Computed values

Crystal	Space group	experiment	Functional	Result
half-Heusler lithium zinc nitride	-	-	PBE	shear modulus 83 GPa; Young's modulus 200 GPa
LiMnVF₆	P321, No. 150	volume = 11.32 Å³/atom (293 K, diffraction)	r2SCAN+U	volume 11.3 Å³ per atom
TlAg₃Te₂	P6̄, No. 174	-	PBE	energy of formation -0.11 eV per atom
VReTcP	I4̄, No. 82	-	r2SCAN	energy of formation -0.52 eV per atom
WMoO6	Pc	-	r2SCAN	net moment 0.00 μB per atom
SbB₂O₄F	P3₁, No. 144	-	r2SCAN	electronic permittivity by r2SCAN 3.48
rubidium hexafluoroantimonate	Fm3̄m, No. 225	-	DD-r2SCANH with spin-orbit coupling	calculated band gap 13.73 eV
CsLu₂Se₆	Immm, No. 71	-	r2SCAN+rVV10	energy of formation -1.34 eV per atom